Computed values

compound  symmetry  case  theory  result  experiment
wurtzite zinc telluride  -  +4.5% uniaxial strain along [0001], other dimensions held  WC  computed smallest direct gap 0.833 eV  ZnTe (P63mc): band gap = 2.3 eV (nanostructure, micro-photoluminescence of single nanowires at room temperature)
Fe5NiGa2  I4/mmm  -3% biaxial strain in the (100) plane  r²SCAN  cell length c 7.315 Å; crystallographic density D_x 8.628 g/cm^3; average nearest-neighbor distance 2.445 Å; shortest Ni–neighbor distance in the first coordination shell 2.445 Å; distance from nickel to the furthest atom in its first coordination sphere 2.569 Å; perpendicular strain ε_⊥ along the (100) normal 1.933 %  -
Zr2AgAl  P4/mmm  -  MS-B86bl  D(E) averaged from about 0.2 eV below to about 0.2 eV above E_F 0.804 states/eV per atom; average v_F 3.613 10⁵ m/s  -
SiGe3N4O2  P1  -  r²SCAN  orientationally averaged electronic relative permittivity ε_r,∞ 3.816; mean long-wavelength refractive index 1.954  -